Simulation summary

We ran PET-MAD-S 1.6 (machine-learned potential) on orthorhombic MgB2C2 (Pnnm) and found that its average κ_L at 300 K is 44.28 W m⁻¹ K⁻¹ and its orientation-averaged phonon thermal conductivity at 300 K for isotopically pure material is 50.80 W m⁻¹ K⁻¹. We ran PET-OMAD-S (machine-learned potential) on tetragonal KMgP (P4/nmm) and found that its average κ_L at 300 K is 3.332 W m⁻¹ K⁻¹, its κ_L (⊥ c, 300 K) is 4.211 W m⁻¹ K⁻¹, its lattice thermal conductivity κ_L along c at 300 K is 1.575 W m⁻¹ K⁻¹ and its orientation-averaged phonon thermal conductivity at 300 K for isotopically pure material is 3.380 W m⁻¹ K⁻¹. When ZnSnP2 (P-4m2) (at 8 GPa) is calculated with PET-OMat-S (machine-learned potential), the average κ_L at 300 K is 49.51 W m⁻¹ K⁻¹, the κ_L (⊥ c, 300 K) is 50.95 W m⁻¹ K⁻¹, the lattice thermal conductivity κ_L along c at 300 K is 46.63 W m⁻¹ K⁻¹ and the orientation-averaged phonon thermal conductivity at 300 K for isotopically pure material is 59.08 W m⁻¹ K⁻¹. Experiment gives ZnSnP2 (I-42d) at ambient pressure a thermal conductivity of 4.2 W/(m K) (polycrystal, 300 K, flash thermal diffusivity). When tetragonal AgCuCdSnSe4 (I-4) is calculated with r²SCAN (remark: doubtful), the average κ_L at 300 K is 1.763 W m⁻¹ K⁻¹, the κ_L (⊥ c, 300 K) is 1.864 W m⁻¹ K⁻¹, the lattice thermal conductivity κ_L along c at 300 K is 1.562 W m⁻¹ K⁻¹ and the orientation-averaged phonon thermal conductivity at 300 K for isotopically pure material is 1.770 W m⁻¹ K⁻¹. We ran PET-OMat-S (machine-learned potential) on tetragonal titanium disulphide (I4/m) and found that its average κ_L at 300 K is 2.985 W m⁻¹ K⁻¹, its κ_L (⊥ c, 300 K) is 1.873 W m⁻¹ K⁻¹, its lattice thermal conductivity κ_L along c at 300 K is 5.210 W m⁻¹ K⁻¹ and its orientation-averaged phonon thermal conductivity at 300 K for isotopically pure material is 2.992 W m⁻¹ K⁻¹. When TiS2 (P-3m1) is measured, the thermal conductivity is 4.3 W/(m K) (single crystal, 300 K, total, Ti self-intercalated crystal), the thermal conductivity is 4.2 W/(m K) (single crystal, 3.4e+20 carriers per cm³, in the basal plane, 300 K, n-type, lattice part, electronic part subtracted by Wiedemann-Franz, parallel thermal conductance) and the thermal conductivity is 4.2 W/(m K) (single crystal, along c). When zinc-blende CdTe (F-43m) is calculated with PBEsol, the average κ_L at 300 K is 6.638 W m⁻¹ K⁻¹ and the orientation-averaged phonon thermal conductivity at 300 K for isotopically pure material is 6.800 W m⁻¹ K⁻¹. Measurements on it find a thermal conductivity of 7.5 W/(m K) (300 K). We ran PBEsol on rhombohedral zinc carbodiimide (R-3m) (remark: doubtful: two programs disagree under PBEsol) and found that its average κ_L at 300 K is 4.976 W m⁻¹ K⁻¹, its κ_L (⊥ c, 300 K) is 4.194 W m⁻¹ K⁻¹, its lattice thermal conductivity κ_L along c at 300 K is 6.541 W m⁻¹ K⁻¹ and its orientation-averaged phonon thermal conductivity at 300 K for isotopically pure material is 5.008 W m⁻¹ K⁻¹. When wurtzite aluminium nitride is calculated with r²SCAN, the average κ_L at 300 K is 332.9 W m⁻¹ K⁻¹, the κ_L (⊥ c, 300 K) is 344.9 W m⁻¹ K⁻¹, the lattice thermal conductivity κ_L along c at 300 K is 309.0 W m⁻¹ K⁻¹ and the orientation-averaged phonon thermal conductivity at 300 K for isotopically pure material is 333.3 W m⁻¹ K⁻¹. When it is measured, the thermal conductivity is 285 W/(m K) (300 K), the thermal conductivity is 180 W/(m K) (wurtzite, ceramic) and the thermal conductivity is 285 W/(m K) (295 K). When scheelite-type scandium orthovanadate (I4_1/a) is calculated with PET-OMAD-S (machine-learned potential), the average κ_L at 300 K is 4.770 W m⁻¹ K⁻¹, the κ_L (⊥ c, 300 K) is 5.452 W m⁻¹ K⁻¹, the lattice thermal conductivity κ_L along c at 300 K is 3.406 W m⁻¹ K⁻¹ and the orientation-averaged phonon thermal conductivity at 300 K for isotopically pure material is 4.772 W m⁻¹ K⁻¹. When MgAgGaSe3 (Cm) is calculated with PBEsol (remark: doubtful), the average κ_L at 300 K is 1.882 W m⁻¹ K⁻¹ and the orientation-averaged phonon thermal conductivity at 300 K for isotopically pure material is 1.898 W m⁻¹ K⁻¹. We ran r²SCAN on RbNaCdTe2 (I-4m2) and found that its average κ_L at 300 K is 0.670 W m⁻¹ K⁻¹, its κ_L (⊥ c, 300 K) is 0.808 W m⁻¹ K⁻¹, its lattice thermal conductivity κ_L along c at 300 K is 0.394 W m⁻¹ K⁻¹ and its orientation-averaged phonon thermal conductivity at 300 K for isotopically pure material is 0.673 W m⁻¹ K⁻¹. We ran rev-vdW-DF2 on hexagonal antimony selenide bromide (P6_3mc) (remark: doubtful) and found that its average κ_L at 300 K is 1.841 W m⁻¹ K⁻¹, its κ_L (⊥ c, 300 K) is 2.467 W m⁻¹ K⁻¹, its lattice thermal conductivity κ_L along c at 300 K is 0.590 W m⁻¹ K⁻¹ and its orientation-averaged phonon thermal conductivity at 300 K for isotopically pure material is 1.850 W m⁻¹ K⁻¹. We ran PET-OMAD-S (machine-learned potential) on trigonal GaAl2PAs2 (P3m1) (at 2 gigapascals) and found that its average κ_L at 300 K is 28.21 W m⁻¹ K⁻¹, its κ_L (⊥ c, 300 K) is 31.84 W m⁻¹ K⁻¹, its lattice thermal conductivity κ_L along c at 300 K is 20.93 W m⁻¹ K⁻¹ and its orientation-averaged phonon thermal conductivity at 300 K for isotopically pure material is 28.45 W m⁻¹ K⁻¹. When Pb3SSeTe (P3m1) is calculated with PBEsol (remark: doubtful), the average κ_L at 300 K is 1.072 W m⁻¹ K⁻¹ and the orientation-averaged phonon thermal conductivity at 300 K for isotopically pure material is 1.073 W m⁻¹ K⁻¹. We ran PET-OMAD-S (machine-learned potential) on tetragonal Mg2ZnN2 (I4/mmm) (under uniaxial strain of -2% in the [100] direction) and found that its average κ_L at 300 K is 14.82 W m⁻¹ K⁻¹, its κ_L (⊥ c, 300 K) is 14.95 W m⁻¹ K⁻¹, its lattice thermal conductivity κ_L along c at 300 K is 14.57 W m⁻¹ K⁻¹ and its orientation-averaged phonon thermal conductivity at 300 K for isotopically pure material is 15.75 W m⁻¹ K⁻¹. When alpha-SnS (Pnma) is calculated with PET-OMAD-S (machine-learned potential) (remark: doubtful: it relaxed to a cell whose proportions differ from the given one's by over 8%), the average κ_L at 300 K is 1.799 W m⁻¹ K⁻¹ and the orientation-averaged phonon thermal conductivity at 300 K for isotopically pure material is 1.817 W m⁻¹ K⁻¹. Experimentally, it has a thermal conductivity of 1.23 W/(m K) (polycrystal, 295 K, less the electrons' part, laser flash). When MgZn2O3 (I4/mmm) is calculated with r²SCAN, the average κ_L at 300 K is 14.48 W m⁻¹ K⁻¹, the κ_L (⊥ c, 300 K) is 16.27 W m⁻¹ K⁻¹ and the orientation-averaged phonon thermal conductivity at 300 K for isotopically pure material is 14.71 W m⁻¹ K⁻¹. When anatase titanium(IV) oxide (+2% biaxial strain parallel to (100)) is calculated with PET-MAD-S 1.6 (machine-learned potential), the average κ_L at 300 K is 6.370 W m⁻¹ K⁻¹, the κ_L (⊥ c, 300 K) is 7.528 W m⁻¹ K⁻¹, the lattice thermal conductivity κ_L along c at 300 K is 4.054 W m⁻¹ K⁻¹ and the orientation-averaged phonon thermal conductivity at 300 K for isotopically pure material is 6.382 W m⁻¹ K⁻¹. As measured, TiO2 (I41/amd) has a thermal conductivity of 13.9 W/(m K) (film, 345 nm, in the basal plane, 295 K, beam-offset time-domain thermoreflectance) and a thermal conductivity of 4.3 W/(m K) (film, 345 nm, along c, 295 K, time-domain thermoreflectance). As measured, TiO2 (anatase, I41/amd) has a thermal conductivity of 5.7 W/(m K) (300 nm polycrystalline sputtered film, through-thickness, electrical conductivity below 3 S/m, pulsed light heating thermoreflectance). When rhombohedral Sc2ZnO4 (R3m) (at 8 gigapascals) is calculated with PBEsol (remark: doubtful: two programs disagree under PBEsol), the average κ_L at 300 K is 6.468 W m⁻¹ K⁻¹, the lattice thermal conductivity κ_L along c at 300 K is 4.960 W m⁻¹ K⁻¹ and the orientation-averaged phonon thermal conductivity at 300 K for isotopically pure material is 6.527 W m⁻¹ K⁻¹. When ZrSiO4 (I41/amd) is calculated with PET-OMAD-S (machine-learned potential), the average κ_L at 300 K is 20.99 W m⁻¹ K⁻¹, the κ_L (⊥ c, 300 K) is 18.96 W m⁻¹ K⁻¹, the lattice thermal conductivity κ_L along c at 300 K is 25.06 W m⁻¹ K⁻¹ and the orientation-averaged phonon thermal conductivity at 300 K for isotopically pure material is 21.45 W m⁻¹ K⁻¹. As measured, it has a thermal conductivity of 5.1 W/(m K) (zircon, 298 K), a thermal conductivity of 0.0401 W/(cm K) (zircon, single crystal, in the basal plane, 318.7 K, natural crystal with some impurity) and a thermal conductivity of 4.05 W/(m K) (zircon, single crystal, along c, 311 K, natural mineral, high vacuum apparatus). We ran PET-OMAD-S (machine-learned potential) on tetragonal GaAl2As3 (I-4m2) and found that its average κ_L at 300 K is 32.74 W m⁻¹ K⁻¹, its κ_L (⊥ c, 300 K) is 35.55 W m⁻¹ K⁻¹ and its orientation-averaged phonon thermal conductivity at 300 K for isotopically pure material is 33.04 W m⁻¹ K⁻¹. When delafossite CuInO2 (R-3m) (+1% uniaxial strain along [0001]) is calculated with PET-MAD-S 1.6+D3(BJ) (machine-learned potential), the average κ_L at 300 K is 16.91 W m⁻¹ K⁻¹, the κ_L (⊥ c, 300 K) is 13.90 W m⁻¹ K⁻¹, the lattice thermal conductivity κ_L along c at 300 K is 22.93 W m⁻¹ K⁻¹ and the orientation-averaged phonon thermal conductivity at 300 K for isotopically pure material is 17.18 W m⁻¹ K⁻¹. We ran PBEsol on tetragonal Zn2SeS (P-4m2) ((4,4) superlattice) (remark: doubtful) and found that its average κ_L at 300 K is 13.29 W m⁻¹ K⁻¹. When rhombohedral In3GaAs4 (R3m) is calculated with PET-OMat-S (machine-learned potential), the average κ_L at 300 K is 12.90 W m⁻¹ K⁻¹, the κ_L (⊥ c, 300 K) is 13.34 W m⁻¹ K⁻¹ and the orientation-averaged phonon thermal conductivity at 300 K for isotopically pure material is 12.94 W m⁻¹ K⁻¹. Measurements on Ga0.25In0.75As (alloy, F-43m) find a thermal conductivity of 0.08 W/(cm K) (polycrystal, 300 K). We ran PBEsol on rhombohedral cadmium carbodiimide (R-3m) (remark: doubtful: two programs disagree under PBEsol) and found that its average κ_L at 300 K is 5.899 W m⁻¹ K⁻¹, its lattice thermal conductivity κ_L along c at 300 K is 6.673 W m⁻¹ K⁻¹ and its orientation-averaged phonon thermal conductivity at 300 K for isotopically pure material is 5.944 W m⁻¹ K⁻¹. When tetragonal Cu2HgSnS4 (I-42m) is calculated with PET-MAD-S 1.6 (machine-learned potential), the average κ_L at 300 K is 1.832 W m⁻¹ K⁻¹, the κ_L (⊥ c, 300 K) is 2.006 W m⁻¹ K⁻¹, the lattice thermal conductivity κ_L along c at 300 K is 1.484 W m⁻¹ K⁻¹ and the orientation-averaged phonon thermal conductivity at 300 K for isotopically pure material is 1.845 W m⁻¹ K⁻¹. When α-Sn (Fd-3m) is calculated with PBEsol, the average κ_L at 300 K is 18.16 W m⁻¹ K⁻¹ and the orientation-averaged phonon thermal conductivity at 300 K for isotopically pure material is 19.01 W m⁻¹ K⁻¹. Measurements on Sn (I41/amd) find a thermal conductivity of 65.7 W/(m K) (291 K). We ran PET-OMat-S (machine-learned potential) on tetragonal GaAl2N3 (I4/mmm) (-1.6% biaxial strain parallel to (001)) and found that its average κ_L at 300 K is 23.95 W m⁻¹ K⁻¹, its κ_L (⊥ c, 300 K) is 26.35 W m⁻¹ K⁻¹, its lattice thermal conductivity κ_L along c at 300 K is 19.16 W m⁻¹ K⁻¹ and its orientation-averaged phonon thermal conductivity at 300 K for isotopically pure material is 24.12 W m⁻¹ K⁻¹. When orthorhombic B2AsP (Pmc2_1) is calculated with PET-MAD-S 1.6 (machine-learned potential), the average κ_L at 300 K is 266.0 W m⁻¹ K⁻¹ and the orientation-averaged phonon thermal conductivity at 300 K for isotopically pure material is 277.2 W m⁻¹ K⁻¹. We ran PET-OMat-S (machine-learned potential) on orthorhombic InAl3P3As (Amm2) (at 0.5 gigapascals) and found that its average κ_L at 300 K is 23.57 W m⁻¹ K⁻¹ and its orientation-averaged phonon thermal conductivity at 300 K for isotopically pure material is 23.61 W m⁻¹ K⁻¹. When HgZn3Se4 (R3m) is calculated with r²SCAN (remark: doubtful), the average κ_L at 300 K is 2.158 W m⁻¹ K⁻¹, the lattice thermal conductivity κ_L along c at 300 K is 0.769 W m⁻¹ K⁻¹ and the orientation-averaged phonon thermal conductivity at 300 K for isotopically pure material is 2.226 W m⁻¹ K⁻¹. When tetragonal Ga3PSb2 (I-4m2) (at 0.5 gigapascals) is calculated with PET-OMat-S (machine-learned potential), the average κ_L at 300 K is 14.35 W m⁻¹ K⁻¹, the κ_L (⊥ c, 300 K) is 15.61 W m⁻¹ K⁻¹ and the orientation-averaged phonon thermal conductivity at 300 K for isotopically pure material is 14.60 W m⁻¹ K⁻¹.